Compound, Symmetry, Case, Theory, Remark, Result, measured
antifluorite Mg2Si, -, -, r2SCAN meta-GGA, -, polycrystalline shear modulus in the Voigt-Reuss-Hill approximation 51.76 GPa; Hill Young's modulus EH 120.2 GPa; elastic stiffness coefficient c11 129.5 GPa; elastic stiffness coefficient c12 23.86 GPa; elastic stiffness coefficient c44 51.05 GPa, "shear modulus 47.6 GPa (single crystal, isotropic average of measured single-crystal elastic constants), Young's modulus 120 GPa (antifluorite), C11 121 GPa, C12 22 GPa (300 K), C44 46.4 GPa (300 K)"
monoclinic Hf5ZrCN5, "Cm, no. 8", -, PET-OMat-S (machine-learned potential), -, polycrystalline shear modulus in the Voigt-Reuss-Hill approximation 146.1 GPa; Hill Young's modulus EH 366.0 GPa; Poisson's ratio νH in the Hill approximation 0.253; isotropic aggregate VP 5.969 km/s; aggregate shear-wave velocity VS 3.433 km/s; Debye temperature from elastic constants 497.2 K, -
rhombohedral Au2NiSn3, "R-3c, no. 167", -, SevenNet-0 (machine-learned potential), -, polycrystalline shear modulus in the Voigt-Reuss-Hill approximation 10.95 GPa; Hill Young's modulus EH 31.43 GPa; elastic stiffness coefficient c11 91.11 GPa; elastic stiffness coefficient c12 78.75 GPa; elastic stiffness coefficient c13 67.16 GPa; elastic stiffness coefficient c33 123.9 GPa, -
cubic Cu4SnP4, "P-43m, no. 215", -, PET-MAD-S 1.6 (machine-learned potential), -, polycrystalline shear modulus in the Voigt-Reuss-Hill approximation 19.14 GPa; Hill Young's modulus EH 53.53 GPa; elastic stiffness coefficient c11 107.1 GPa; elastic stiffness coefficient c12 78.27 GPa; elastic stiffness coefficient c44 23.13 GPa; Poisson's ratio νH in the Hill approximation 0.399, -
trigonal Sr3Nb2HfO9, "P-3m1, no. 164", -, SevenNet-l3i5 (machine-learned potential), -, polycrystalline shear modulus in the Voigt-Reuss-Hill approximation 68.64 GPa; Hill Young's modulus EH 181.2 GPa; elastic stiffness coefficient c11 254.5 GPa; elastic stiffness coefficient c12 114.4 GPa; elastic stiffness coefficient c13 135.1 GPa; elastic stiffness coefficient c33 234.2 GPa, -
CoGe, F-43m, -, SevenNet-0 (machine-learned potential), -, polycrystalline shear modulus in the Voigt-Reuss-Hill approximation 7.37 GPa; Hill Young's modulus EH 21.63 GPa; relative energy E_rel (reference: P213 structure) 666.3 meV atom⁻¹, -
CuPt-ordered InP0.5As0.5, "R3m, no. 160", -, PBE+D4, doubtful, polycrystalline shear modulus in the Voigt-Reuss-Hill approximation 26.59 GPa; Hill Young's modulus EH 69.18 GPa; elastic stiffness coefficient c11 99.07 GPa; elastic stiffness coefficient c12 42.91 GPa; elastic stiffness coefficient c13 32.45 GPa; elastic stiffness coefficient c33 107.3 GPa, -
monoclinic ordered YTa0.5Nb0.5O4, "P2, no. 3", -, MACE-MPA-0+D3(BJ) (machine-learned potential), -, polycrystalline shear modulus in the Voigt-Reuss-Hill approximation 64.99 GPa; Hill Young's modulus EH 170.3 GPa; Poisson's ratio νH in the Hill approximation 0.310; isotropic aggregate VP 6.053 km/s; aggregate shear-wave velocity VS 3.176 km/s; Debye temperature from elastic constants 456.3 K, -
rhombohedral InP, "R-3m, no. 166", -, DFT (PBE), -, polycrystalline shear modulus in the Voigt-Reuss-Hill approximation 30.50 GPa; Hill Young's modulus EH 76.85 GPa; elastic stiffness coefficient c11 96.32 GPa; elastic stiffness coefficient c12 32.44 GPa; elastic stiffness coefficient c13 23.31 GPa, "InP (F-43m): shear modulus 34.3 GPa (isotropic average of measured elastic constants), Young's modulus 89 GPa"
cubic ZrO2, -, -, LAK, -, polycrystalline shear modulus in the Voigt-Reuss-Hill approximation 109.5 GPa; Hill Young's modulus EH 286.1 GPa; elastic stiffness coefficient c11 546.8 GPa; elastic stiffness coefficient c12 95.47 GPa; elastic stiffness coefficient c44 64.40 GPa, "Young's modulus 200 GPa (cubic, ceramic, 293 K), C11 410 GPa (cubic, single crystal), C12 110 GPa (cubic, single crystal), C44 60 GPa (cubic, single crystal, Y2O3-stabilised, 4-20 wt% Y2O3); ZrO2 (monoclinic, P21/c): shear modulus 96.5 GPa"
zincblende Si0.5Ge0.5, "F-43m, no. 216", -, MACE-MPA-0 (machine-learned potential), -, polycrystalline shear modulus in the Voigt-Reuss-Hill approximation 42.90 GPa; Hill Young's modulus EH 108.1 GPa; relative energy E_rel (reference: I-4m2 structure) 19.65 meV atom⁻¹, -
WC-type NbN, -, -, PET-OMAD-S (machine-learned potential), -, polycrystalline shear modulus in the Voigt-Reuss-Hill approximation 187.1 GPa; Hill Young's modulus EH 463.4 GPa; elastic stiffness coefficient c11 512.3 GPa; elastic stiffness coefficient c12 173.7 GPa; elastic stiffness coefficient c13 155.7 GPa; elastic stiffness coefficient c33 679.1 GPa, "NbN (hexagonal epsilon-NbN, P63/mmc): shear modulus 200.5 GPa (ceramic, 300 K, ultrasonic interferometry); NbN (hexagonal): Young's modulus 480 GPa"
PtIr3GeSi3, Pm, -, MACE-MPA-0 (machine-learned potential), -, polycrystalline shear modulus in the Voigt-Reuss-Hill approximation 88.89 GPa; Hill Young's modulus EH 232.6 GPa; Poisson's ratio νH in the Hill approximation 0.308; isotropic aggregate VP 5.002 km/s; aggregate shear-wave velocity VS 2.633 km/s; Debye temperature from elastic constants 355.1 K, -
cubic Ti3Hg, "Pm-3m, no. 221", -, PET-OMAD-S (machine-learned potential), -, polycrystalline shear modulus in the Voigt-Reuss-Hill approximation 35.18 GPa; Hill Young's modulus EH 96.13 GPa; elastic stiffness coefficient c11 143.2 GPa; elastic stiffness coefficient c12 108.4 GPa; elastic stiffness coefficient c44 56.18 GPa; Poisson's ratio νH in the Hill approximation 0.366, -
RuCo2NiSi8, P4/mmm, -, SevenNet-l3i5 (machine-learned potential), -, polycrystalline shear modulus in the Voigt-Reuss-Hill approximation 25.50 GPa; Hill Young's modulus EH 72.90 GPa; elastic stiffness coefficient c11 196.2 GPa; elastic stiffness coefficient c12 151.1 GPa; elastic stiffness coefficient c13 168.0 GPa; elastic stiffness coefficient c33 181.1 GPa, -
Ba3SSe2, P-6m2, -, PBE+D3, -, polycrystalline shear modulus in the Voigt-Reuss-Hill approximation 20.69 GPa; Hill Young's modulus EH 53.36 GPa; elastic stiffness coefficient c11 62.29 GPa; elastic stiffness coefficient c12 32.06 GPa; elastic stiffness coefficient c13 27.88 GPa, -
trigonal YScV2O6, "P-3m1, no. 164", -, MACE-MPA-0 (machine-learned potential), -, polycrystalline shear modulus in the Voigt-Reuss-Hill approximation 58.33 GPa; Hill Young's modulus EH 156.1 GPa; elastic stiffness coefficient c11 240.1 GPa; elastic stiffness coefficient c12 147.4 GPa; elastic stiffness coefficient c13 115.0 GPa; elastic stiffness coefficient c33 217.8 GPa, -
trigonal ordered Cd0.5Zn0.5S, "P3m1, no. 156", on the lattice of CdZnSe2, DFT-LDA, -, polycrystalline shear modulus in the Voigt-Reuss-Hill approximation 24.52 GPa; Hill Young's modulus EH 60.26 GPa; elastic stiffness coefficient c11 68.22 GPa; elastic stiffness coefficient c12 22.32 GPa; elastic stiffness coefficient c13 16.27 GPa, -
cubic TiSiO4, "F-43m, no. 216", on the lattice of SnSiO4, MACE-MPA-0 (machine-learned potential), -, polycrystalline shear modulus in the Voigt-Reuss-Hill approximation 28.81 GPa; Hill Young's modulus EH 75.83 GPa; elastic stiffness coefficient c11 94.71 GPa; elastic stiffness coefficient c12 55.77 GPa; elastic stiffness coefficient c44 37.46 GPa; Poisson's ratio νH in the Hill approximation 0.316, -
trigonal ordered GaAs0.5Sb0.5, "P3m1, no. 156", -, DFT (PBEsol), -, polycrystalline shear modulus in the Voigt-Reuss-Hill approximation 34.87 GPa; Hill Young's modulus EH 87.24 GPa; elastic stiffness coefficient c11 110.5 GPa; elastic stiffness coefficient c12 35.16 GPa; elastic stiffness coefficient c13 28.52 GPa; elastic stiffness coefficient c33 120.0 GPa, -
RbNaMg2F6, P4/mmm, -, PET-MAD-S 1.6 (machine-learned potential), -, polycrystalline shear modulus in the Voigt-Reuss-Hill approximation 46.51 GPa; Hill Young's modulus EH 116.6 GPa; elastic stiffness coefficient c11 148.4 GPa; elastic stiffness coefficient c12 48.88 GPa; elastic stiffness coefficient c13 41.29 GPa; elastic stiffness coefficient c33 149.0 GPa, -
cubic CsRbGeI6, "F-43m, no. 216", -, DFT (PBE), doubtful, polycrystalline shear modulus in the Voigt-Reuss-Hill approximation 2.76 GPa; Hill Young's modulus EH 7.49 GPa; elastic stiffness coefficient c11 9.96 GPa; elastic stiffness coefficient c12 8.08 GPa; elastic stiffness coefficient c44 5.45 GPa; Poisson's ratio νH in the Hill approximation 0.356, -
rhombohedral IrCo3Si4, "R3, no. 146", -, r2SCAN meta-GGA, -, polycrystalline shear modulus in the Voigt-Reuss-Hill approximation 108.9 GPa; Hill Young's modulus EH 285.1 GPa; elastic stiffness coefficient c11 387.5 GPa; elastic stiffness coefficient c12 172.5 GPa; elastic stiffness coefficient c13 173.1 GPa; elastic stiffness coefficient c33 431.8 GPa, -
LuIn2GaO6, P-6m2, -, MACE-MPA-0 (machine-learned potential), -, polycrystalline shear modulus in the Voigt-Reuss-Hill approximation 55.98 GPa; Hill Young's modulus EH 149.7 GPa; elastic stiffness coefficient c11 237.4 GPa; elastic stiffness coefficient c12 153.5 GPa; elastic stiffness coefficient c13 96.52 GPa; elastic stiffness coefficient c33 223.3 GPa, -